{"compound": "SnGe6SeTe6", "space_group": "Cm", "method": "GGA-PBEsol", "remark": "doubtful: it includes the strain energy of another functional's geometry", "energy of formation [eV/atom]": -0.1}
{"compound": "Hf2GeSiO8", "space_group": "I-4", "system": "+3% uniaxial strain along [100]", "method": "MACE-MPA-0 (machine-learned potential)", "volume [Å³/atom]": 10}
{"compound": "SnV2Ge", "space_group": "Pmmm", "method": "GGA-PBEsol", "volume [Å³/atom]": 16}
{"compound": "Bi4SeTe5", "space_group": "R-3m", "method": "optB88-vdW", "energy of formation [eV/atom]": -0.3}
{"compound": "SiGe", "space_group": "Imm2", "method": "LDA", "energy of formation [eV/atom]": 0.0}
{"compound": "L12 Ni3Fe", "space_group": "Pm-3m", "method": "GGA-PBEsol", "density of states within about 0.2 eV of the Fermi level [states/eV per atom]": 0.755, "mean Fermi velocity [10⁵ m/s]": 2.957, "spin polarisation near the Fermi level [%]": -57.85, "largest spin moment on one atom [μB]": 2.917, "experiment": "ordered moment 2.97 μB (Cu3Au type, for Fe, ordered, neutron diffraction)"}
{"compound": "monoclinic barium bismuthate", "space_group": "C2/m", "method": "GGA-PBE", "volume [Å³/atom]": 17, "experiment": "volume 16.51 Å³/atom (diffraction)"}
{"compound": "Cd2HgS2Se", "space_group": "P3m1", "method": "MACE-MPA-0 (machine-learned potential)", "lowest optical phonon at the zone centre (negative if imaginary) [cm⁻¹]": 25.13}
{"compound": "In4PAs3", "space_group": "R3m", "method": "GFN1-xTB (tight binding)", "lowest optical phonon at the zone centre (negative if imaginary) [cm⁻¹]": 10.09}
{"compound": "AlGaInN3", "space_group": "Cc", "method": "MACE-MPA-0 (machine-learned potential)", "volume [Å³/atom]": 13}
{"compound": "Cd3SeTe2", "space_group": "Cm", "system": "Cm order with 44% unlike pairs", "method": "PW91", "remark": "doubtful: it includes the strain energy of another functional's geometry", "energy relative to the Cm order with 39% unlike pairs [meV/atom]": 2.992}
{"compound": "Sn3Si5", "space_group": "R3m", "method": "PET-MAD-S 1.6 (machine-learned potential)", "remark": "without LO-TO splitting", "top optical phonon [cm-1]": 459}
{"compound": "MoWTe4", "system": "free-standing 2D crystal, +0.75% uniaxial strain in its plane, at right angles to a shortest lattice vector", "method": "GGA-PBEsol", "ionization energy [eV]": 4.8}
{"compound": "gold(I) bromide", "space_group": "P42/ncm", "method": "PET-OMat-S+D3(BJ) (machine-learned potential)", "volume [Å³/atom]": 27, "experiment": "volume 28.02 Å³/atom (diffraction)"}
{"compound": "VAsBr", "space_group": "Cmmm", "system": "at 2 GPa", "method": "r²SCAN", "net moment [μB/atom]": 0.1}
{"compound": "Sn2PbBaO6", "space_group": "Amm2", "system": "+3% biaxial strain in the (001) plane", "method": "HSE06@PBE", "calculated smallest direct gap [eV]": 2.174}
{"compound": "Ni2Pd3CoSi3", "space_group": "I-4m2", "method": "TPSS", "calculated band gap [eV]": 0.0}
{"compound": "MoReS2Se2", "system": "sheet, -1.6% biaxial strain in its plane", "method": "PET-OMat-S (machine-learned potential)", "energy relative to the unstrained cell [meV/atom]": 5.610, "mean in-plane stress, positive in tension [N/m]": -1.997}
{"compound": "Na2SnPbI6", "space_group": "P4/m", "method": "HSE06@PBE", "calculated band gap [eV]": 1.5}
{"compound": "LaAgGe2O6", "space_group": "P4/mmm", "system": "at 8 GPa", "method": "r²SCAN", "calculated smallest direct gap [eV]": 1.804}
{"compound": "Ga2InAs3", "space_group": "Cm", "method": "PET-OMAD-S (machine-learned potential)", "volume [Å³/atom]": 25}
{"compound": "CoRuGeSi", "space_group": "P21", "system": "on the lattice of CoNiGeSi", "method": "GGA-PBE", "net moment [μB/atom]": 0.2}
{"compound": "GdCr10Ga3C", "space_group": "Fmm2", "method": "PBE+U", "net moment [μB/atom]": 0.5}
{"compound": "TiHf2GeO8", "space_group": "P2", "system": "+1.5% uniaxial strain along [001]", "method": "r²SCAN", "lattice constant a [Å]": 5.425, "lattice constant b [Å]": 5.421, "lattice constant c [Å]": 5.776, "density [g/cm³]": 6.744, "mean distance to the nearest neighbour [Å]": 1.926, "shortest distance from Hf to its first shell of neighbours [Å]": 2.031}
{"compound": "BiPb11", "space_group": "Pmm2", "system": "-1.6% uniaxial strain along [001]", "method": "GGA-PBEsol", "volume [Å³/atom]": 30}
{"compound": "PtMoSi", "space_group": "F-43m", "system": "on the lattice of MoNiSi", "method": "GGA-PBE", "density of states within about 0.2 eV of the Fermi level [states/eV per atom]": 0.934, "mean Fermi velocity [10⁵ m/s]": 3.048, "elastic constant C11 [GPa]": 386.0, "elastic constant C12 [GPa]": 379.9, "elastic constant C44 [GPa]": -5.54}
{"compound": "ZrLaNO2", "space_group": "Pmma", "system": "at 10 GPa", "method": "r²SCAN", "volume [Å³/atom]": 14}
{"compound": "MnP-type vanadium monosulfide", "method": "PET-MAD-S 1.6 (machine-learned potential)", "volume [Å³/atom]": 14, "experiment": "volume 14.11 Å³/atom (diffraction)"}
{"compound": "Al2Ga3InN6", "space_group": "Cm", "method": "GGA-PBEsol", "remark": "doubtful", "hole mass (harmonic mean over directions) [m_e]": 0.637}
{"compound": "CdY2P2Br2", "space_group": "R3m", "system": "+1.5% biaxial strain in the (0001) plane", "method": "GGA-PBE", "energy relative to the unstrained cell [meV/atom]": 3.167, "mean in-plane stress, positive in tension [GPa]": 1.171}
{"compound": "Al2NAs", "space_group": "P3m1", "method": "vdW-DF", "energy of formation [eV/atom]": -0.7}
{"compound": "TiWO4", "space_group": "Cmmm", "system": "-2.4% uniaxial strain along [001]", "method": "GGA-PBE", "volume [Å³/atom]": 11}